| formula | space group | case | functional | remark | result |
|---|---|---|---|---|---|
| N2S3O | Cc | (100) surface | r²SCAN+rVV10 | perhaps lowered by a distortion | surface energy σ 0.18 J m⁻² |
| orthorhombic In2AlN3 | #36 | - | DFT (r2SCAN) | without LO-TO splitting | top zone-centre optical mode 696 cm^-1 |
| rhombohedral Sr6BiAl(BO3)6 | #148 | (3-2-12) facet | DFT (r2SCAN) | - | surface energy σ 0.93 J m⁻² |
| cubic boron arsenide | #216 | - | DFT (r2SCAN) | - | r2SCAN-BTE phonon thermal conductivity at 300 K, maximised over all directions 1412.33 W/m·K |
| tetragonal Pt2CuIn | #123 | - | anisotropic Eliashberg theory in r²SCAN | - | r2SCAN superconducting critical temperature from the anisotropic Eliashberg equations 0.0 K |
| Cu2NiTeO6 | I212121 | - | r²SCAN+U | - | formation enthalpy -1.05 eV/atom |
| LiNbO3-type zinc metastannate | - | - | a model fitted to full electron-phonon transport (PBEsol, on bands fitted to HSE06's) | - | optimized power factor S²σ for electron doping (directional mean, model calibrated on full matrix elements) 3.2 μW/(cm K²) |
| ilmenite sodium bismuthate | #148 | - | Boltzmann equation in r²SCAN+rVV10 | - | ratio of coherence conductivity κ_c to total lattice thermal conductivity κ_L at 300 K (BTE with the r2SCAN functional) 3.64 %; κ_L anisotropy (max/min) at 300 K from the r²SCAN phonon BTE 2.51; smallest principal value of the lattice thermal conductivity tensor at 300 K from the Boltzmann transport equation with r²SCAN 2.78 W/m·K; mean ratio of phonon line width to phonon frequency at 300 K (DFT-BTE, r2SCAN) 2.04 %; direction-averaged lattice contribution to the thermal conductivity at 300 K from Boltzmann transport theory at the r2SCAN level 5.58 W/m·K |
| monoclinic Ti2Si2O7 | #12 | - | r²SCAN+U | - | net spin moment 0.00 μB/atom |
| HgGa4As4S | R3m | - | DFT (r2SCAN) | - | incompressibility 69 GPa |
| hexagonal Lu3Sc | #194 | - | DFT-PBEsol | - | formation enthalpy 0.01 eV/atom |
| Chevrel-phase NdMo6Se8 | - | - | the Hubbard-I limit (on PBEsol, with multiplets scaled to measurement) | - | f-ion valence in the Hubbard-I approximation 3; valence-band-to-f charge-transfer energy in the Hubbard-I approximation 1.5 eV |